PtIrAl in No. 156 by PET-OMat-S (machine-learned potential) → G_Hill 92.58 GPa, Young's modulus E in the Hill approximation 242.7 GPa, elastic constant C11 353.6 GPa, elastic constant C12 151.7 GPa, elastic constant C13 122.5 GPa, elastic constant C33 423.7 GPa
LaSH in No. 129 by PBE+D3 → G_Hill 42.10 GPa, Young's modulus E in the Hill approximation 106.5 GPa, elastic constant C11 150.2 GPa, elastic constant C12 63.22 GPa, elastic constant C13 53.27 GPa, elastic constant C33 80.27 GPa
Co₂FeMg in No. 225 by SevenNet-0 (machine-learned potential) → G_Hill 49.61 GPa, Young's modulus E in the Hill approximation 135.4 GPa, elastic constant C11 206.8 GPa, elastic constant C12 147.0 GPa, elastic constant C44 69.60 GPa, Voigt-Reuss-Hill Poisson ratio ν_VRH 0.365
CdZn3S4 in P3m1 by Stillinger-Weber (force field) → G_Hill 31.37 GPa, Young's modulus E in the Hill approximation 83.35 GPa, elastic constant C11 128.4 GPa, elastic constant C12 57.03 GPa, elastic constant C13 57.04 GPa, elastic constant C33 128.9 GPa
InAlPSb in No. 25, on the lattice of InGaPSb by MACE-MPA-0 (machine-learned potential) → G_Hill 25.21 GPa, Young's modulus E in the Hill approximation 65.77 GPa, Voigt-Reuss-Hill Poisson ratio ν_VRH 0.304, longitudinal sound speed in the polycrystalline material 4.530 km s⁻¹, transverse elastic wave velocity in the polycrystal 2.403 km s⁻¹, Debye temperature ΘD from the average sound velocity 263.3 K
ordered TiS₁.₇₅Se₀.₂₅ in No. 160 by PET-OMAD-S (machine-learned potential) → G_Hill 28.38 GPa, Young's modulus E in the Hill approximation 71.39 GPa, elastic constant C11 86.75 GPa, elastic constant C12 31.12 GPa, elastic constant C13 26.64 GPa, elastic constant C33 100.7 GPa
ordered Ta₁.₅Nb₁.₅Pb in No. 155 by MACE-MPA-0 (machine-learned potential) → G_Hill 57.26 GPa, Young's modulus E in the Hill approximation 152.8 GPa, elastic constant C11 225.6 GPa, elastic constant C12 112.0 GPa, elastic constant C13 121.8 GPa, elastic constant C33 219.9 GPa
NaLiY₂S₄ in No. 2, P-1 order by MACE-MPA-0+D3(BJ) (machine-learned potential) → G_Hill 34.69 GPa, Young's modulus E in the Hill approximation 85.60 GPa, max. Γ phonon freq. (computed cell) 318.4 cm-1, E − E(C2/m ordering) 18.91 meV atom⁻¹, Voigt-Reuss-Hill Poisson ratio ν_VRH 0.234, longitudinal sound speed in the polycrystalline material 5.434 km s⁻¹
Cr2AlNbTe6 in R3 by PET-OMat-S (machine-learned potential) → G_Hill 26.12 GPa, Young's modulus E in the Hill approximation 63.47 GPa, elastic constant C11 78.93 GPa, elastic constant C12 31.72 GPa, elastic constant C13 23.85 GPa, elastic constant C33 40.23 GPa
lutetium orthotantalate in No. 65 by SevenNet-0 (machine-learned potential) → G_Hill 79.22 GPa, Young's modulus E in the Hill approximation 206.8 GPa, Voigt-Reuss-Hill Poisson ratio ν_VRH 0.305, longitudinal sound speed in the polycrystalline material 5.623 km s⁻¹, transverse elastic wave velocity in the polycrystal 2.979 km s⁻¹, Debye temperature ΘD from the average sound velocity 421.4 K
Rb4SnPtBr12 in P-3m1 by SevenNet-0 (machine-learned potential) → G_Hill 2.85 GPa, Young's modulus E in the Hill approximation 7.78 GPa, elastic constant C11 18.91 GPa, elastic constant C12 9.20 GPa, elastic constant C13 4.91 GPa, elastic constant C33 14.39 GPa
IrCu in No. 221 by SevenNet-l3i5 (machine-learned potential) → G_Hill 56.27 GPa, Young's modulus E in the Hill approximation 155.7 GPa, energy relative to the C2/m phase -133.6 meV atom⁻¹, Voigt-Reuss-Hill Poisson ratio ν_VRH 0.383
Te₂MoO₉ in No. 65 by MACE-MPA-0 (machine-learned potential) → G_Hill 91.10 GPa, Young's modulus E in the Hill approximation 222.1 GPa, Voigt-Reuss-Hill Poisson ratio ν_VRH 0.219, longitudinal sound speed in the polycrystalline material 7.473 km s⁻¹, transverse elastic wave velocity in the polycrystal 4.483 km s⁻¹, Debye temperature ΘD from the average sound velocity 597.2 K
2H-indium(III) arsenide by PET-OMAD-S (machine-learned potential) → G_Hill 24.31 GPa, Young's modulus E in the Hill approximation 63.16 GPa, elastic constant C11 86.51 GPa, elastic constant C12 39.99 GPa, elastic constant C13 29.89 GPa, elastic constant C33 98.69 GPa; vs experimental value: InAs (F-43m): shear modulus 29.5 GPa (isotropic average of measured elastic constants), Young's modulus 76 GPa (polycrystal)
NaBiS2 in R-3m, at 4.5 GPa by MACE-MPA-0 (machine-learned potential) → G_Hill 31.19 GPa, Young's modulus E in the Hill approximation 79.71 GPa, elastic constant C11 108.6 GPa, elastic constant C12 38.43 GPa, elastic constant C13 41.17 GPa, elastic constant C33 82.92 GPa
MgZnIn₄O₈ in No. 216 by SevenNet-l3i5 (machine-learned potential) → G_Hill 55.88 GPa, Young's modulus E in the Hill approximation 147.6 GPa, elastic constant C11 194.3 GPa, elastic constant C12 108.3 GPa, elastic constant C44 66.56 GPa, Voigt-Reuss-Hill Poisson ratio ν_VRH 0.320